DFT results

Mg2PbCl6 (P-31m), -1.5% biaxial strain in the (0001) plane; hybrid DFT (HSE06); cell volume per atom: 25 A^3/atom
monoclinic LaYbH$_2$O$_4$ (Pm, No. 6); hybrid DFT (HSE06); cell volume per atom: 12 A^3/atom
tetragonal HgGaSe$_2$ (I4/mcm, No. 140), at 6 GPa; DFT (r2SCAN); cell volume per atom: 22 A^3/atom
tetrataenite (NiFe); DFT (r2SCAN); cell volume per atom: 11 A^3/atom [expt.: volume = 11.49 Å³/atom (diffraction)]
FeNi4Zn3 (P4/mmm); SevenNet-l3i5 (machine-learned potential); cell volume per atom: 12 A^3/atom
triclinic TiNbMoAl$_2$ (P$\bar{1}$, No. 2), +1% uniaxial strain along [001]; PET-OMAD-S (machine-learned potential); cell volume per atom: 16 A^3/atom
Cd8Pb (I4/mmm); hybrid DFT (HSE06); cell volume per atom: 24 A^3/atom
BaPtTeS6 (P312); PET-OMat-S (machine-learned potential); cell volume per atom: 27 A^3/atom